Simulation summary

Calculations on an isolated slab with 6 metal-atom layers built from bulk ferroelectric Pca21 ZrO2 in the (100) orientation (polar axis c, 1×2 cell, bare, doped with 1 Si for Zr per 51 Å² cell, dopants in the second cation layer) with r²SCAN+rVV10 (remark: not checked against measurements; includes the doped film's leaving its phase; the k-mesh can miss a band edge) yield an ionization energy (IE) on the side nearer the dopant atoms of 7.57 eV, an ionisation energy of the far face of 7.62 eV, an electron affinity Eea of the film face nearer the dopant atoms of 3.64 eV, a surface electron affinity on the side of the slab furthest from the dopant atoms of 3.69 eV and a calculated Eg (counting any surface states) of 3.94 eV.
Calculations on a Zn atom (bonded to 4 O at 1.95 to 2.06 Å) in a-GaZnO (Ga:Zn = 1:5) (quenched sample no. 1, free of defects) with r²SCAN with semicore states (remark: such values missed their lab check; a learned potential made the glass) yield a C_Q (e²qQ/h) of ⁶⁷Zn of 16.7 MHz.
Calculations on the recoil ejection of F from the surface of Si0.5Ge0.5(100)-(2×1), with one H on each dimer atom, then modified (H replaced by F: 3.3 per nm²) (PKA: outermost F with 1 F–Si bond to the surface, E_PKA = 6.813 eV, direction: outward normal, cell: 1.22 nm², temperature: 0 K, one trajectory) with r²SCAN molecular dynamics yield a normal kinetic energy of the F atom at 6.77 fs of 5.20 eV, a normal kinetic energy of the F atom at 14.89 fs of 3.35 eV, a normal kinetic energy of the F atom at 23.89 fs of 2.14 eV, a normal kinetic energy of the F atom at 35.89 fs of 1.37 eV, a normal kinetic energy of the F atom at 50.89 fs of 0.98 eV and a normal kinetic energy of the F atom at 67.39 fs of 0.79 eV.
Calculations on Cl diffusion along the coincidence interface of Mo(110) with Ti-terminated TiN(111) (14:13 surface unit cells, twist angle 0.8°, in-plane strain in TiN of 0.2% and -2.7%) with DFT-PBEsol (remark: the same calculation in r2SCAN missed its lab check; an idealized interface) yield a segregation energy relative to the most stable site in bulk Mo (negative = favourable) of -1.34 eV.
Calculations on the gas-phase reaction Sn(OtBu)4 + H2O → Sn(OH)(OtBu)3 + tBuOH with ωB97M(2)//PBE0-D3(BJ) (remark: not checked against measurements) yield an enthalpy change of the reaction at 298 K of 12.2 kJ/mol.
Calculations on Nb(cyclo[CCHCHCHCH]) adsorbed on Si-terminated NbSi2(10-12) with rev-vdW-DF2 yield a smallest bond length between Nb of the adsorbate and Si of the surface of 2.56 Å, a shortest adsorbate-surface Nb-Nb bond length of 3.17 Å, a smallest bond length between C of the adsorbate and Si of the surface of 1.89 Å, a largest Nb-C bond length inside the adsorbate of 2.44 Å and a d_max(C-C) within the adsorbate of 1.45 Å.
Calculations on an isolated slab with 6 metal-atom layers built from bulk ferroelectric Pca21 ZrO2 in the (010) orientation (polar axis along c, 1 O per surface replaced by 2 F each, per 27 Å² cell) with r²SCAN+rVV10 (remark: not checked against measurements) yield a mean d(M–O_4c) at the surface of 2.21 Å and a mean QTAIM charge of surface O with 4 nearest-neighbour cations of -1.36 e.
With CCSD(T)//ωB97X-D3(BJ), we obtain for gaseous Ta(O)H (name: hydridooxotantalum) (remark: not checked against measurements; spin-contaminated) an anion vertical electron detachment energy (VEDE) of 1.50 eV.
With r²SCAN-D4/SMD//B3LYP-D4, we obtain for the aqueous cleavage of the Si-O bond of SiF3-OSi(OH)3 (a cluster model of SiO2) by HF2⁻ with NH4⁺ (3 further explicit waters, etchant at 1 mol/L, its parts already together, associative path) (remark: this method missed its lab check; the change with temperature is unreliable) a log10 of the per-bond transition state theory rate in s⁻¹ at 80 °C with 1 M preformed etchant complex of 9.7.
With PBEsol ΔSCF on r²SCAN+rVV10 geometries, we obtain for a C atom (in C3H9Si; bonded to 3 H and Si; one of 3 alike) of the adsorbed product of the step SiMe3(NMe2) → SiMe3* + NMe2* on Ru(0001), with a quarter layer of O in hcp hollows (2×2) (coverage 0.99 per nm²) (remark: its lab check passed, but had no case like this; the product may have lower forms; the hole is probably overscreened in this small cell) a BE(C 1s) relative to the Fermi edge with single-line experimental calibration of 284.13 eV.
Calculations on gaseous OsO3(OH)2 with ωB97X-D3(BJ) yield a magnitude of the dipole moment of 2.06 D.
Calculations on the polar dissociation of an isolated GeF(OH)3 molecule to Ge(OH)3⁺ and F⁻ by electron impact with ωB97M-V//ωB97X-D3(BJ) (remark: not checked against measurements) yield an Eth (thermochemical, 0 K) of 9.79 eV.
Calculations on a C atom (in C2H6In; bonded to 3 H and In; one of 2 alike) of reacted InMe3 (split into C2H6In (on Al and Ni) and CH3 (on Al and Ni)) on bare NiAl (110) substrate (adsorption density 1.08 nm⁻²) with r²SCAN on r²SCAN+rVV10 geometries (remark: other products may be lower) yield a ground-state Bader charge of C of -0.38 e, a Bader charge of C with the core hole (hole charge included) of -1.21 e and an increase in the adsorbate's Bader electron population with the core hole (an overestimate of the charge transfer) of 0.62.
Calculations on Si-Si bond cleavage in SiH(OSiH3)(SiH3)-SiH3 (a cluster model of the native oxide on silicon) by OH⁻ in aqueous solution (3 extra explicit H2O, [etchant] = 1 M, associative pathway) with ωB97M-V/C-PCM//B3LYP-D4 (remark: this method missed its lab check; rough, as its top isn't a saddle) yield a ΔG‡ at 25 °C (maximum rise in G from the reactants or any prior minimum) of 39.7 kJ/mol and a lg(k/s⁻¹) per bond from Eyring theory at 25 °C and c(etchant) = 1 mol/L of 5.8.
With HSE06 on r²SCAN+rVV10 geometries, we obtain for Sc-doped wurtzite GaN with Sc on 33.3% of cation sites (Ga32Sc16N48 SQS (one configuration), (0001) film strained biaxially by +3%, homogeneous +P to -P or reverse switching through the layered hexagonal structure) a calculated Eg (at the transition state) of 2.96 eV.
Calculations on an O atom (bonded to 2 In and 2 Ga at 1.97 to 2.28 Å) in amorphous In-Ga oxide (In:Ga = 1:2) (defect-free, quenched sample 1) with DFT-r2SCAN (remark: such values missed their lab check; a learned potential made the glass) yield a ¹⁷O quadrupolar coupling constant C_Q of 1.50 MHz and an EFG asymmetry parameter η of 0.14.
Calculations on the gas-phase reaction BMe3(OMe2) → BMe3 + Me2O with r²SCAN-D4//PBE0-D3(BJ) (remark: this method missed its lab check) yield a BDE_298 of 17.3 kJ/mol.
With transition-state theory on r²SCAN+rVV10, we obtain for the reaction C4H9S* + H2 → BuSH + H* at a full inhibitor layer of butanethiol (bound by BuSH → C4H9S* + ½ H2; 5.6 per nm²) on clean (100) surface of TiN (in-plane cell area 1.78 nm², pressure of the gas 10 Pa) (remark: this method missed its lab check on layers' densities and losses; a higher saddle may lie on the way; an unconfirmed saddle; with estimated vibrations) a log10 of the reverse rate constant in s⁻¹ at 250 °C of 12.8 and a base-10 logarithm of the reactive sticking coefficient, 250 °C of -9.6.
With DD-PBE0 on HSE06 geometries, we obtain for an iron atom occupying a hafnium lattice site (FeHf) in ordered Hf0.5Zr0.5O2 [Pc] (polar orthorhombic phase, Hf and Zr in alternate (001) planes, charge -1, spin 5/2, about C1 symmetry, nucleus: O with 1 Fe at 2.01 Å and 2 Zr at 2.02 to 2.15 Å, 2.01 Å from the atom with the most spin) a ¹⁷O isotropic hyperfine coupling constant of -12.1 MHz, an anisotropic part b of the ¹⁷O hyperfine interaction (A∥ = a_iso + 2b) of -3.24 MHz, a ¹⁷O CQ of -2.16 MHz and a N↑ − N↓ in the atom's Voronoi cell of 0.131 electrons.
Calculations on vanadium-doped 2H-MoS2 (P63/mmc) at a doping level of 7.7×10²⁰ atoms/cm³ (4.17% Mo-site substitution) (ordered uncharged dopants in a bulk layered crystal, r2SCAN+rVV10-optimized lattice of the undoped material, spin-orbit effects ignored) with HSE06 on r²SCAN+rVV10 geometries (remark: this method missed its lab check) yield a hole effective mass from the plasma frequency of 0.807 m0 and a bare plasma frequency ωp of 1.15 eV.
Calculations on L12 LuPd3 with RPBE yield a unit cell dimension a of 4.131 Å. In experiments on it, a = 4.036 Å (diffraction).
With r²SCAN+rVV10, we obtain for In-doped wurtzite GaN with In on 8.33% of cation sites ((0001) film, in-plane biaxial strain +2%, a single quasi-random Ga44In4N48 configuration) (remark: this method missed its lab check) an ε∞ (E ⊥ c) of 5.75 and an electronic contribution-only relative permittivity ε∞,33, 3 ∥ c of 5.76.
With r²SCAN+rVV10, we obtain for the reaction Si-C + HF → Si-F + H-C of one molecule with one Si-C bond in amorphous SiC:H with a hydrogen content of 42 at.% (simulation cell Si40C44H60) (at one 1.9 Å bond picked for a low transition state, with the attacked Si bonded to 4 C, and the leaving C to 4 Si at angles of 84°, 104° and 136° to the bond, with the molecule beside it, before it reacts) (remark: the glass is a bond-switching model) a net Bader charge of the silicon atom under attack of 2.78 e, a q_Bader(leaving C) of -2.70 e, a Bader charge of the molecule-derived F of -0.79 e and a QTAIM charge of the transferred H atom of 0.71 e.
With PBE0-D3(BJ)//ωB97X-D3(BJ), we obtain for the gas-phase dissociation PO2Br → POBr + O (remark: not checked against measurements) a BDE(0 K) of 4.85 eV.